Calculated properties

ordered PbS₀.₂₅Se₀.₅Te₀.₂₅ (space group R3m) by rev-vdW-DF2 → energy of formation -0.35 eV/atom
ordered Ga₀.₇₅Al₀.₂₅P₀.₇₅Sb₀.₂₅ (space group R3m) by HISS+SOC → mean electron mass 0.17 m_e
α-Zr₂N₂S, -1.6% axial strain in the [0001] direction by r²SCAN → volume 14.5 Å³/atom; vs experimental value: unstrained Zr2N2S (P-3m1): volume 14.43 Å³/atom (diffraction)
Ba₂TaSnO₆ (space group P4/mmm), at 12 GPa by r²SCAN → volume 13.3 Å³/atom
LaPtNiGa (space group R3m) by GGA-PBEsol (remark: without LO-TO splitting) → top optical phonon 228 cm-1
SrPbCl₄ (space group P4/mmm) by MS1 → volume 29.1 Å³/atom
TlRbHgTe (space group F-43m) by r²SCAN → mean electron mass 0.47 m_e
TiAg₂Ga (space group P6₃/mmc) by HSE → density of states within about 0.2 eV of the Fermi level 0.436 states/eV per atom
Zr₃CuAu₂Ga₃Sn₃ (space group P1̄), ε_biax = -2% in the (010) plane by r²SCAN → volume 18.5 Å³/atom
Ca₂AsP₃N₈ (space group P1) by r²SCAN → density 3.512 g/cm³, mean distance to the nearest neighbour 1.745 Å, lattice constant a 5.463 Å, lattice constant b 5.487 Å, lattice constant c 6.751 Å, mean distance from P to its 4 nearest neighbours 1.643 Å
Ti₅W₄ (space group P3̄m1) by PET-MAD-S 1.6 (machine-learned potential) → bulk modulus 165 GPa
tetragonal Cu₂CdGeSe₄, ε_biax = -1.2% in the (001) plane by evGW0@r2SCAN → theoretical band gap 0.45 eV; vs experimental value: unstrained Cu2CdGeSe4 (tetragonal stannite, I-42m): band gap 1.2 eV (single crystal, 300 K, optical absorption)
WPtNi (space group P4/nmm) by GAM → net moment 0.28 μB/atom
PbCdSeTe (space group R3m) by PET-OMAD-S (machine-learned potential) → shear modulus (Hill average) 21.22 GPa, Young's modulus (Hill average) 55.76 GPa, elastic constant C11 75.65 GPa, elastic constant C12 35.17 GPa, elastic constant C13 38.40 GPa, elastic constant C33 74.73 GPa
Ag2ZnSiSSe3 (space group Cm), -2.4% biaxial strain in the (100) plane, other dimensions held by DD-r2SCANH → theoretical smallest direct gap 2.119 eV
HfCuAl (space group P-6m2) by r²SCAN → volume 16.3 Å³/atom
SnH4 (space group C2/c), at 3 GPa by optPBE-vdW → theoretical smallest direct gap 4.606 eV
La3YBi4 (space group Cmmm), +6.75% shear strain between [100] and [001] by PET-OMat-S (machine-learned potential) → energy relative to the unstrained cell 24.90 meV/atom, shear stress 3.361 GPa
ordered Ba₀.₇₅Ca₀.₂₅PAs (space group Cm) by GGA-PBEsol → density of states within about 0.4 eV of the Fermi level 0.242 states/eV per atom, energy of mixing from BaPAs and CaPAs in the P21/m structure 25.75 meV/atom
C (space group Fd-3m), -1.2% uniaxial strain along [111] by r2SCAN+D4 → static permittivity 5.8; vs experimental value: C (diamond, Fd-3m): static permittivity 5.5 (undoped)
TiWCu (space group P4/nmm) by HISS+SOC → density of states within about 0.2 eV of the Fermi level 0.378 states/eV per atom
TaCuGeSi (space group P4/nmm) by MS-B86bl → energy of formation -0.25 eV/atom
WN₂ (space group P6̄m2), ε_biax = -2.4% in the (101̄0) plane by r2SCAN+SOC → volume 9.2 Å³/atom; vs experimental value: unstrained WN2 (R-3m): volume 13.18 Å³/atom (diffraction)
Zr₂PdIn (space group P4/mmm) by GGA-PBEsol → density of states within about 0.2 eV of the Fermi level 0.802 states/eV per atom, mean Fermi velocity 3.702 10⁵ m/s, shear modulus (Hill average) 46.79 GPa, Young's modulus (Hill average) 124.2 GPa, elastic constant C11 155.2 GPa, elastic constant C12 88.42 GPa